DFT results

Task: estimate the DFT-r2SCAN result for Th3PaN in Pm-3m.
Answer: volume per atom 25.2 A^3/atom

Task: estimate the r²SCAN+rVV10 result for tetragonal Ba₂Mn₄P₃Sb in No. 99.
Answer: volume per atom 22.5 A^3/atom

Task: estimate the HSEsol result for cubic CsI₆Pb₂Rb in No. 225.
Answer: volume per atom 49.0 A^3/atom

Task: estimate the r²SCAN+U result for rhombohedral Ba₃Mn₂O₉Ru in No. 160.
Answer: volume per atom 13.3 A^3/atom

Q: What does DFT-PBE give for monoclinic AlC₂CsO₆ in No. 5?
A: The volume per atom is 17.5 A^3/atom.

Q: What does DFT-r2SCAN give for cubic AlY₃ in No. 221?
A: The volume per atom is 27.6 A^3/atom.

Task: estimate the DFT-HSE06 result for orthorhombic ILuO₄Y₂ in No. 63.
Answer: volume per atom 17.4 A^3/atom

Task: estimate the DFT-PBE result for tetragonal SiV in No. 141.
Answer: volume per atom 13.3 A^3/atom

Q: What does DFT-r2SCAN give for monoclinic FeNiS₄Sn in No. 10?
A: The volume per atom is 18.1 A^3/atom.

When Bi2IO4Tm (P4/mmm) is measured, the volume is 18.01 Å³/atom (diffraction).
Task: estimate the DFT-PBE result for tetragonal Bi₂IO₄Tm in No. 123.
Answer: volume per atom 18.7 A^3/atom

Task: estimate the DFT-r2SCAN result for tetragonal As₂NaO₈Pa in No. 82.
Answer: volume per atom 11.7 A^3/atom

Measurements on TeO2 (P41212) find a volume of 14.66 Å³/atom (diffraction).
Q: What does r²SCAN+D4 give for tetragonal TeO₂ (tellurium(IV) oxide) in No. 122?
A: The volume per atom is 14.4 A^3/atom.

Task: estimate the r²SCAN+D4 result for triclinic Br₄H₄NP in No. 2.
Answer: volume per atom 21.0 A^3/atom

Task: estimate the vdW-DF3-opt2 result for orthorhombic CuScSe₃Sr in No. 63.
Answer: volume per atom 22.2 A^3/atom

Measurements on AuCd (Pm-3m) find a volume of 18.30 Å³/atom (diffraction).
Task: estimate the DFT-r2SCAN result for CsCl-type AuCd.
Answer: volume per atom 18.8 A^3/atom

In the lab, MnNi3 (Pm-3m) shows a volume of 11.60 Å³/atom (diffraction).
Task: estimate the DFT-r2SCAN result for rhombohedral MnNi₃ in No. 166.
Answer: volume per atom 11.2 A^3/atom

Q: What does DFT-r2SCAN give for cubic LuNi₄Sb in No. 216?
A: The volume per atom is 14.1 A^3/atom.

Q: What does DFT-r2SCAN give for orthorhombic Gd₂Pd₁₁Tl₃ in No. 47?
A: The volume per atom is 17.5 A^3/atom.

Q: What does DFT-r2SCAN give for tetragonal GdInPt₂Y in No. 136?
A: The volume per atom is 22.2 A^3/atom.

Task: estimate the r²SCANh result for trigonal LiMo₃Se₃ (lithium molybdenum selenide) in No. 147.
Answer: volume per atom 21.2 A^3/atom

In the lab, F11FeNaZr2 (C2/m) shows a volume of 14.17 Å³/atom (293 K, diffraction).
Q: What does r²SCAN+U give for monoclinic F₁₁FeNaZr₂ in No. 12?
A: The volume per atom is 14.4 A^3/atom.

Task: estimate the DFT-PBE result for rhombohedral B₂Ir₅Y₂ in No. 166.
Answer: volume per atom 15.2 A^3/atom

As measured, Ca (Fm-3m) has a volume of 43.63 Å³/atom (299 K, diffraction).
Task: estimate the DFT-r2SCAN result for Ca in Im-3m.
Answer: volume per atom 43.3 A^3/atom

Task: estimate the DFT-r2SCAN result for tetragonal GdSi₂ (gadolinium disilicide) in No. 141.
Answer: volume per atom 19.4 A^3/atom

When NaGdS2 (R-3m) is measured, the volume is 23.11 Å³/atom (304 K, diffraction).
Q: What does DFT-PBE give for rhombohedral NaGdS₂ (sodium gadolinium sulfide) in No. 166?
A: The volume per atom is 23.5 A^3/atom.

Q: What does HSEsol give for monoclinic Cl₉K₂Nb₃ in No. 12?
A: The volume per atom is 25.7 A^3/atom.

Task: estimate the DFT-PBE result for rhombohedral F₆PdSn in No. 148.
Answer: volume per atom 15.5 A^3/atom

Task: estimate the DFT-r2SCAN result for orthorhombic Bi₂O₆PbTi in No. 36.
Answer: volume per atom 16.2 A^3/atom

Task: estimate the r²SCAN+U result for orthorhombic CaLa₂NiO₆ in No. 36.
Answer: volume per atom 15.3 A^3/atom

Q: What does DFT-r2SCAN give for YMnFeO4 in P2/m?
A: The volume per atom is 12.7 A^3/atom.

As measured, NaIO4 (I41/a) has a volume of 14.18 Å³/atom (diffraction).
Task: estimate the DFT-r2SCAN result for orthorhombic NaIO₄ (sodium metaperiodate) in No. 18.
Answer: volume per atom 12.5 A^3/atom

Q: What does DFT-r2SCAN give for hexagonal B₂Os₃SiTa₃ in No. 189?
A: The volume per atom is 13.3 A^3/atom.